DFT results

CoCu2Al2 [R3m], +1% equibiaxial strain in (0001) / PBE / mean atomic volume: 13.3 A^3/atom
Na3ScF6 [Fm-3m] / r²SCAN / mean atomic volume: 14.2 A^3/atom; vs measured: Na3ScF6 (P21/c): volume 13.20 Å³/atom (diffraction)
GeHf3O8 [P312] / PBEsol / mean atomic volume: 26.7 A^3/atom
Hf4WSi5 [R-3m], at 9 GPa / PBEsol / mean atomic volume: 16.9 A^3/atom
Sr2HfZrO6 [P4/mmm], at 5 GPa / BLYP / mean atomic volume: 14.3 A^3/atom
Hg2SeTe [R3m] / PBE / mean atomic volume: 33.8 A^3/atom
Zr2SnTiO8 [I-42m] / r2SCAN+rVV10 / mean atomic volume: 10.9 A^3/atom
Mo / r2SCAN+rVV10 / mean atomic volume: 15.6 A^3/atom; vs measured: volume 15.58 Å³/atom (diffraction)
ScInO3 [Cm] / PBE / mean atomic volume: 13.1 A^3/atom
TaNb5P6 [Cm] / LDA / mean atomic volume: 15.4 A^3/atom
tetragonal LaOCl [P4/nmm] / AM05 / mean atomic volume: 19.1 A^3/atom; vs measured: volume 19.46 Å³/atom (diffraction)
Al3InGa2N6 [P3m1] / r²SCAN / mean atomic volume: 11.5 A^3/atom
trigonal Te, -1% equibiaxial strain in (0001) / PBE / mean atomic volume: 34.5 A^3/atom; vs measured: unstrained Te (P3121): volume 33.99 Å³/atom (diffraction)
GeSb2Te4 [I-4m2] / r²SCAN / mean atomic volume: 31.8 A^3/atom
InAlPAs [P3m1], -2.4% equibiaxial strain in (0001) / revPBE+D3(BJ) / mean atomic volume: 22.8 A^3/atom
SnSeS [P1], -0.5% equibiaxial strain in (001) / PBE+D3(BJ) / mean atomic volume: 24.0 A^3/atom
Pb2HfTiO6 [P4/mmm], at 2 GPa / PBEsol / mean atomic volume: 12.8 A^3/atom
CoNiSi4 [P4/mmm] / PET-OMat-S (machine-learned potential) / mean atomic volume: 12.9 A^3/atom
Ir4CoCu4Al7 [Cmm2], -1.5% biaxial strain in the (100) plane / MACE-MPA-0 (machine-learned potential) / mean atomic volume: 13.2 A^3/atom
B2 CdAu / LDA / mean atomic volume: 17.8 A^3/atom; vs measured: volume 18.30 Å³/atom (diffraction)
Zr2CO [R-3m] / SevenNet-0 (machine-learned potential) / mean atomic volume: 12.7 A^3/atom
Cu2NiSn [Pm], +0.5% uniaxial deformation along [100] / MACE-MPA-0 (machine-learned potential) / mean atomic volume: 13.9 A^3/atom; vs measured: unstrained Cu2NiSn (Fm-3m): volume 13.26 Å³/atom (diffraction)
2H-ZnS / AM05 / mean atomic volume: 19.4 A^3/atom; vs measured: volume 19.81 Å³/atom (diffraction)
Hg2AsCl [R3m] / RPBE / mean atomic volume: 34.8 A^3/atom
In7P5As2 [C2], C2-ordered, unlike-pair fraction 48% / PET-OMAD-S (machine-learned potential) / mean atomic volume: 26.2 A^3/atom
Sr2SnTiO6 [P4/mmm] / MACE-MPA-0 (machine-learned potential) / mean atomic volume: 13.0 A^3/atom
TiMoN2 [P-3m1] / PBEsol / mean atomic volume: 9.6 A^3/atom
W3MoS8 [Pmm2], -1% biaxial strain in the (010) plane / PET-OMat-S+D3(BJ) (machine-learned potential) / mean atomic volume: 17.3 A^3/atom
CO2 [P6222] / PBEsol / mean atomic volume: 8.1 A^3/atom; vs measured: CO2 (Pa-3): volume 14.82 Å³/atom (150 K, diffraction)
CuLi2Sn [Fm-3m] / LDA / mean atomic volume: 14.4 A^3/atom; vs measured: CuLi2Sn (F-43m): volume 15.49 Å³/atom (diffraction)
ordered Ti0.5Zr0.5O2 [R-3m], at 6 GPa / rigid-ion Morse (force field) / mean atomic volume: 10.3 A^3/atom
HgZnPI [Pmm2] / PET-OMAD-S (machine-learned potential) / mean atomic volume: 28.0 A^3/atom